Computed values

Task: estimate the DFT (r2SCAN) result for Y2SiGeO7 [P43].
Answer: electron effective mass 0.54 m0

Q: What does vdW-DF3-opt1 give for a (10-10) slab of hexagonal ScTiIr [P-62m] (t_film = 15.0 Å)?
A: The work function φ is 3.57 eV.

Task: estimate the HSE06+D3(BJ) result for a 2D form of rhombohedral AgSCO₃F₃ [R-3] (2 ML).
Answer: EA 3.36 eV

Task: estimate the r2SCAN+rVV10+SOC result for Ba6Pt2Au [P-31m].
Answer: near-Fermi-level density of states (DOS, window half-width ≈ 0.2 eV) 0.625 states/eV per atom

Q: What does MGGAC give for monoclinic Pb₃S₂Se [P2₁/m] (remark: doubtful)?
A: The hole effective mass (harmonic mean over directions) is 0.157 m0.

Q: What does DFT (r2SCAN) give for a (110) slab of tetragonal Ir₂Co₃ [I4/mmm] (t_film = 5.6 Å)?
A: The near-Fermi-level density of states (DOS, window half-width ≈ 0.2 eV) is 1.112 states/eV per atom, the DOS spin polarization near E_F is -25.96 % and the maximum atom-resolved spin moment is 2.104 Bohr magnetons.

Q: What does DFT (r2SCAN) give for Nb at the W position (NbW) in trigonal HfWC [P31m] (11.1% Nb-doped)?
A: The near-Fermi-level density of states (DOS, window half-width ≈ 0.4 eV) is 0.462 states/eV per atom.

When bulk AgF2 (alpha-AgF2, Pbca) is measured, the band gap is 2.2 eV (ceramic, spectroscopic ellipsometry).
Q: What does DFT (PBEsol) give for the (101) surface of AgF2 [I4/mcm] (6.1 Å film)?
A: The calculated bandgap energy is 0.00 eV.

Q: What does hybrid DFT (HSE06) give for the (11-20) surface of VCo2Si3 [R3m] (3.7 Å film)?
A: The work function φ is 4.56 eV.

Task: estimate the DFT (r2SCAN) result for a neutral vacancy on the Nb sublattice (VNb) (site 4 of 5) in orthorhombic Nb₁₁W [Immm] (36-atom simulation cell).
Answer: near-Fermi-level density of states (DOS, window half-width ≈ 0.4 eV) 1.211 states/eV per atom

Task: estimate the hybrid DFT (HSE06) result for orthorhombic Au₂Cu₃Zn₃ [Pmmm].
Answer: near-Fermi-level density of states (DOS, window half-width ≈ 0.4 eV) 0.218 states/eV per atom

Task: estimate the DFT (PBEsol) result for tetragonal CsRbHgTe [P4₂22].
Answer: volume 40.4 Å^3/atom

Q: What does DFT (r2SCAN) give for the (100) surface of YPtAg2 [I4/mmm] (8.0 Å film)?
A: The average nearest-neighbor distance is 2.811 Å, the slab thickness between the outermost nuclei is 6.225 Å and the shortest interatomic contact is 2.766 Å.

Q: What does hybrid DFT (HSE06) give for tetragonal Y₂VAsO₈ [I-4m2]?
A: The calculated minimum direct energy gap is 5.154 eV.

Q: What does DFT (r2SCAN) give for Mg at the Na position (MgNa) in cubic NaO₃Cl (site fraction 1/8)?
A: The total magnetic moment per cell is 1 Bohr magnetons and the maximum atom-resolved spin moment is 0.082 Bohr magnetons.

Q: What does DFT (LDA) give for monoclinic SnGeTe₂S₂ [C2] (remark: doubtful: the gap is so narrow that the bands may be inverted)?
A: The hole effective mass (harmonic mean over directions) is 0.659 m0.

Q: What does B1WC give for a neutral S vacancy in Ba3OS2 [P-3m1] (24-atom cell) (remark: doubtful: the moment doesn't fit the electron count, so bands are partly filled on this k-mesh)?
A: The calculated largest energy gap near the Fermi level is 1.603 eV, the calculated gap between the highest occupied and lowest unoccupied levels is 0.000 eV, the total magnetic moment per cell is 1.5 Bohr magnetons and the maximum atom-resolved spin moment is 0.022 Bohr magnetons.

Task: estimate the DFT (PBEsol) result for orthorhombic Ta₂Mo₄BC₃ [Amm2].
Answer: K_0 308 GPa

Task: estimate the r2SCAN+D3(BJ) result for monoclinic NiV₂Se₆ [C2/m].
Answer: formation energy per atom -0.60 eV atom⁻¹

Q: What does hybrid DFT (HSE06) give for orthorhombic Sc₂SbS [Pmmn]?
A: The near-Fermi-level density of states (DOS, window half-width ≈ 0.4 eV) is 0.367 states/eV per atom.

Experiment gives HfTe3 (P21/m) a bulk modulus of 45.3 GPa (295 K, high-pressure synchrotron powder diffraction).
Task: estimate the rVV10 result for HfTe3 [P21/m].
Answer: K_0 37 GPa

In the lab, HfTiTe4 (P2/m) shows c = 6.578 Å (X-ray diffraction, on the paper's own axes).
Q: What does r2SCAN+D3(BJ) give for HfTiTe4 [P2/m]?
A: The a-axis lattice constant is 6.643 Å, the unit-cell parameter b is 3.876 Å, the lattice parameter c is 6.718 Å, the D_calc is 7.072 g/cm^3, the average nearest-neighbor distance is 2.801 Å and the average distance d_avg from Hf to the 6 nearest atoms is 2.854 Å.

Task: estimate the optB88-vdW result for the (11-20) surface of SrMgCu2Ga2 [P-3m1] (6.4 Å film).
Answer: near-Fermi-level density of states (DOS, window half-width ≈ 0.2 eV) 0.545 states/eV per atom

Q: What does vdW-DF3-opt1 give for the (110) surface of NiCuZnAl [F-43m] (8.2 Å film) (remark: doubtful: it includes the strain energy of another functional's geometry)?
A: The surface energy per unit area is 1.59 J/m².

Q: What does hybrid DFT (HSE06) give for P at the N position (PN) in hexagonal Hf₂N₂Se [P6₃/mmc] (site fraction 1/16)?
A: The calculated largest energy gap near the Fermi level is 0.967 eV and the calculated gap between the highest occupied and lowest unoccupied levels is 0.967 eV.

Q: What does hybrid DFT (HSE06) give for tetragonal Y₂Ag₂Sn [P4/mbm] (remark: doubtful: it includes the strain energy of another functional's geometry)?
A: The formation energy per atom is -0.49 eV atom⁻¹.

Q: What does OFR2 give for monoclinic Sr₃Pd₂As₃ [P2₁/m]?
A: The near-Fermi-level density of states (DOS, window half-width ≈ 0.4 eV) is 0.367 states/eV per atom.

Q: What does DFT (r2SCAN) give for S at the O position (SO) (site 4 of 4) in orthorhombic SnAl₄O₇ [Pmn2₁] (site fraction 1/28) (remark: doubtful: the cell isn't fully relaxed)?
A: The ΔE_sub is 4.18 eV.

Q: What does hybrid DFT (HSE06) give for monoclinic Sn₅Se₅S [C2/m] (remark: doubtful: it includes the strain energy of another functional's geometry)?
A: The formation energy per atom is -0.34 eV atom⁻¹.

Task: estimate the hybrid DFT (HSE06) result for Cu4In4Te3SeS4 [P1] (remark: doubtful: the k-mesh, or the interpolation on it, may be too coarse).
Answer: excess enthalpy over a mechanical mixture of P1 CuInSeS and P1 CuInTeS 6.568 meV atom⁻¹

Task: estimate the hybrid DFT (HSE06) result for Pd at the Fe position (PdFe) (next to 8 Fe) in gupeiite (Fe₃Si) (8.33% Pd-doped).
Answer: near-Fermi-level density of states (DOS, window half-width ≈ 0.4 eV) 0.471 states/eV per atom, DOS spin polarization near E_F -44.40 %, total magnetic moment per cell 28.46 Bohr magnetons and maximum atom-resolved spin moment 2.868 Bohr magnetons

Task: estimate the DFT (PBEsol) result for tetragonal Co₃Al [I4/mmm].
Answer: net magnetization 1.00 μB/atom